Computed values

Task: estimate the HSE06 result for NaBC$_{4}$O$_{8}$ in #63.
Answer: computed E$_{g}$^dir 5.46 eV

Task: estimate the r2SCAN result for Zr$_{2}$ScO$_{5}$Br in #31.
Answer: electronic dielectric constant 4.45

Q: What does r2SCAN give for Ag$_{3}$SeO$_{4}$Cl in #215?
A: The crystal density is 5.64 g/cm³, the energy relative to the most stable decomposition products is 34 meV per atom and the atomization energy per atom is 3.17 eV atom⁻¹.

Q: What does r²SCAN+rVV10 give for LaSeCl in #62?
A: The maximum eigenvalue of the hole effective-mass tensor is 2.65 m0, the splitting between the top two valence bands at the VBM is 0.19 eV, the minimum interband spacing to the next-higher band over near-edge electron states is 0.68 eV, the minimum energy spacing between the highest and second-highest valence bands near the band edge is 0.13 eV and the max(⟨m$_{e}$*⟩, ⟨m$_{h}$*⟩) is 0.95 m0.

Task: estimate the r2SCAN result for GaLuSeS in #160.
Answer: computed Kane energy E$_{P}$ of the lowest direct interband transition 1.47 eV

Q: What does PBEsol give for BaHf3S6 in C2/m?
A: The ΔE$_{f}$ is -1.79 eV atom⁻¹.

Task: estimate the r²SCAN+rVV10, averaged at 300 K result for InKS$_{2}$ in #166.
Answer: average hole effective mass 0.88 m0

Q: What does optB88-vdW give for Mo$_{2}$WTe$_{6}$ in #187?
A: The volume per atom is 28.6 Å³/atom.

Task: estimate the r2SCAN result for Ga$_{2}$Zr$_{3}$ in #127.
Answer: crystal density 6.86 g/cm³, energy relative to the most stable decomposition products -10 meV per atom, atomization energy per atom 5.17 eV atom⁻¹ and DOS at the Fermi level 0.66 per eV per atom

Task: estimate the r²SCAN+rVV10 result for Au$_{4}$Lu in #87 (no spin).
Answer: ΔE$_{f}$ -0.62 eV atom⁻¹

Task: estimate the r2SCAN result for CdPtSb in #216.
Answer: photon-energy span of the hyperbolic band 0.00 eV, CIELAB chroma C*$_{ab}$ 9, CIELAB lightness 70, colour coordinate a* 1, colour coordinate b* -9 and minimum principal-axis plasma energy ħω_p,min 6.14 eV

Task: estimate the r²SCAN+rVV10 result for BaSb$_{2}$Se$_{4}$ in #14 (remark: without LO-TO splitting).
Answer: top zone-centre optical mode 227 cm^-1

Q: What does r2SCAN give for SnHgSr in #186?
A: The K$_{0}$ is 37 GPa.

Task: estimate the phonons alone in r²SCAN, at 300 K result for Be$_{2}$PdNi in #123.
Answer: mean free path of conduction electrons at 300 K with the r2SCAN meta-GGA 18.6 nm

Task: estimate the r2SCAN result for Sr3Al2O5Te in P213.
Answer: magnetic moment per atom 0.00 μ_B/atom

Q: What does r2SCAN give for BaSeO4 in I41/a?
A: The volume per atom is 15.9 Å³/atom.
In experiments on BaSeO4 (Pnma), the volume is 15.65 Å³/atom (diffraction).